DFT-HSE06 run on intermetallic Cu₃ZnGa₂ (space group P4/mmm, no. 123) finished: volume = 13.5 Å³ per atom
bond-order (force field) run on zinc telluride (ZnTe) finished: volume = 27.4 Å³ per atom [experiment: volume 28.08 Å³/atom (diffraction)]
PET-OMat-S (machine-learned potential) run on KCsH₂S₂ (space group Pm, no. 6) finished: volume = 29.0 Å³ per atom
optPBE-vdW run on titanium tantalum vanadium carbide (TiTa₂V₃C₃) (space group P3m1, no. 156) finished: volume = 12.4 Å³ per atom
DFT-r2SCAN run on Ag₂CaSiS₄ (space group I-42m, no. 121) finished: volume = 23.0 Å³ per atom
PET-MAD-S 1.6 (machine-learned potential) run on cesium magnesium iodide (Cs₂MgI₄) (space group I4/mmm, no. 139) finished: volume = 46.7 Å³ per atom
DFT-r2SCAN run on intermetallic CaMg₂Ag₂ (space group I4/mmm, no. 139) finished: volume = 23.3 Å³ per atom
DFT-r2SCAN run on potassium indium sulfide (KInS₂) (space group R-3m, no. 166) finished: volume = 24.0 Å³ per atom [experiment: KInS2 (C2/c): volume 27.91 Å³/atom (diffraction)]
GFN1-xTB (tight binding) run on SiSn (space group R-3m, no. 166), uniaxial [0001] strain of +0.5% finished: volume = 26.5 Å³ per atom
DFT-PBEsol run on yttrium indium selenide (YInSe₂) (space group R-3m, no. 166) finished: volume = 27.2 Å³ per atom
DFT-HSE06 run on Nb₃TaC₂As₂ (space group P3m1, no. 156) finished: volume = 14.1 Å³ per atom
r2SCAN+D3(BJ)-ATM run on indium gallium phosphide (InGa₃P₄) (space group Amm2, no. 38) finished: volume = 22.5 Å³ per atom
DFT-r2SCAN run on Sn₃Si₂Ge (space group Imm2, no. 44), under biaxial strain of -0.5% in the (001) plane finished: volume = 27.4 Å³ per atom
r2SCAN-L run on intermetallic Mg₅PdSn (space group P4/mmm, no. 123) finished: volume = 20.9 Å³ per atom
PET-OMat-S (machine-learned potential) run on intermetallic W₂TaAl₃ (space group Cmmm, no. 65) finished: volume = 15.9 Å³ per atom
DFT-PBEsol run on Nb6Mo3W (space group Amm2) finished: volume = 16.6 Å³ per atom
MS-PBEl run on LiZnNO4 (space group I-4) finished: volume = 10.8 Å³ per atom
DFT-HSE06 run on tungsten vanadium carbide (WVC₂) (space group R-3m, no. 166) finished: volume = 9.5 Å³ per atom
DFT-PBEsol run on W₂NbCN₂ (space group Amm2, no. 38) finished: volume = 10.4 Å³ per atom
rVV10 run on SiSeS (space group P2₁, no. 4) finished: volume = 25.1 Å³ per atom
PET-OMat-S (machine-learned potential) run on niobium tungsten vanadium carbide (NbW₄VC₆) (space group P-6m2, no. 187) finished: volume = 10.6 Å³ per atom
PET-OMat-S (machine-learned potential) run on K3Sc3Se2STe3 (space group Cm), +0.8% uniaxial strain along [100] finished: volume = 29.2 Å³ per atom
SG4 run on InAlPAs (space group P-4m2) finished: volume = 23.9 Å³ per atom
DFT-PBEsol run on rubidium potassium beryllium arsenide (Rb₂K₂BeAs₂) (space group R-3m, no. 166) finished: volume = 35.6 Å³ per atom